DFT results

Q: What does PBEsol give for K4ICl3 in Pm-3m?
A: The formation energy per atom is -1.85 eV atom⁻¹.

Q: What does PBEsol give for RuMoNbTi in F-43m?
A: The elastic stiffness constant C44 is 78.75 GPa, the intraband plasma frequency ωp (isotropic average) is 5.764 eV, the orientationally averaged ρλ figure of merit is 7.403 10⁻¹⁶ Ω m², the Poisson's ratio (Voigt–Reuss–Hill average) is 0.313, the aggregate compressional wave velocity VP is 6.252 km s⁻¹ and the polycrystalline transverse sound velocity is 3.264 km s⁻¹.

Q: What does HSE06@PBE give for MgAl2GeN4 in I-4?
A: The calculated band-gap energy is 4.38 eV.

Q: What does PET-OMAD-S (machine-learned potential) give for AlWB MAB phase?
A: The atomic volume is 11.5 Å³/atom.

Q: What does PBE give for rock-salt CaTe (at 1 GPa)?
A: The directionally averaged hole effective mass (harmonic mean) is 0.308 m₀.

Task: estimate the r²SCAN result for Zr2VCN2 in P3m1.
Answer: density of states N(E) averaged over approximately EF ± 0.2 eV 0.391 states/eV per atom, intraband plasma frequency ωp (isotropic average) 4.154 eV, basal-plane Drude plasma energy ħω_p 4.514 eV, c-axis unscreened plasma energy 3.318 eV, orientationally averaged ρλ figure of merit 12.69 10⁻¹⁶ Ω m² and resistivity–mean free path product in the basal plane 10.49 10⁻¹⁶ Ω m²

Task: estimate the PBEsol result for CuTi in P4/mmm (in the TiAl lattice).
Answer: mean NN distance 2.794 Å and mean distance between the copper site and the 12 closest atoms 2.815 Å

Q: What does PET-OMAD-S (machine-learned potential) give for fluorite-type HgF₂?
A: The atomic volume is 14.1 Å³/atom.
Measurements on HgF2 (Fm-3m) find a volume of 14.17 Å³/atom (diffraction).

Q: What does MACE-MPA-0 (machine-learned potential) give for Mo₃RuN₄ in P-6m2?
A: The GH is 139.2 GPa, the isotropic Young's modulus in the Voigt–Reuss–Hill (VRH) scheme is 369.1 GPa, the elastic stiffness constant C11 is 518.5 GPa, the elastic stiffness constant C12 is 241.4 GPa, the elastic stiffness constant C13 is 230.8 GPa and the elastic stiffness constant C33 is 772.0 GPa.

Task: estimate the r²SCAN result for fluorite-type In₂Au.
Answer: density of states N(E) averaged over approximately EF ± 0.2 eV 0.335 states/eV per atom, ⟨vF⟩ 11.89 10⁵ m/s, intraband plasma frequency ωp (isotropic average) 7.556 eV and orientationally averaged ρλ figure of merit 11.12 10⁻¹⁶ Ω m²

Q: What does PBEsol give for NaCdSi in P4/nmm?
A: The formation energy per atom is 0.10 eV atom⁻¹.

Q: What does HSE06@PBE give for hexagonal La2O3 in P-3m1 (at 6 GPa)?
A: The calculated direct band gap is 5.753 eV.
In the lab, La2O3 (C-form, Ia-3) shows an optical gap of 5.6 eV (film, onset of strong absorption, UV absorption edge).

Task: estimate the r²SCAN result for TaTiCo6 in P-6m2.
Answer: minimum optical phonon frequency ω_min at the Γ point (imaginary modes negative) 126.4 cm^-1

Task: estimate the PBEsol result for rock-salt LaS in Fm-3m.
Answer: ρ(300 K) 14.3 micro-ohm cm
In experiments on it, the resistivity is 30 μΩ cm (NaCl type).

Q: What does LDA give for In₂ZnSe₄ in I-4 (remark: doubtful: it includes the strain energy of another functional's geometry)?
A: The formation energy per atom is -0.55 eV atom⁻¹.

Q: What does PET-OMAD-S (machine-learned potential) give for AlB2-type ZrB₂ in P6/mmm (at 2.5 GPa) (remark: without LO-TO splitting)?
A: The ω_max(Γ) is 751 cm^-1.